Pd2ZrIn (space group Fm-3m) by DFT-r2SCAN → magnetic moment 0.00 μB per atom
Ir2In2B (space group Immm, #71) by DFT-r2SCAN → formation energy -0.29 eV per atom
double perovskite Pb2MgTeO6 (space group R-3, #148) by DFT-r2SCAN → volume 12.8 Å³ per atom; vs lab value: Pb2MgTeO6 (Fm-3m): volume 12.79 Å³/atom (diffraction)
TiN: the TiN(001) surface with 1 Cl, 1 O and 1 Ti added, structure 81bd7a by PBEsol → energy from the start -0.32 eV
thallium tetrafluoroborate (space group I4_1/amd, #141) by DFT-r2SCAN → density 5.35 g/cm³, energy above competing phases -138 meV/atom, cohesive energy 4.75 eV/atom
Os2AuAl3 (space group P4/mmm, #123), (001) surface by DFT-r2SCAN (remark: on the Al side of (001), nearest to Al) → barrier to splitting gaseous H2 in r2SCAN 0.64 eV, transition-state energy for splitting H2 in r2SCAN 0.64 eV
Ca3CrN3H (space group P6_3/m, #176), (10-12) surface, spin-unpolarized by r2SCAN+rVV10 → surface energy 1.20 J/m²
B2 YIn (space group Pm-3m), (100) surface by DFT-r2SCAN → surface energy 1.23 J/m²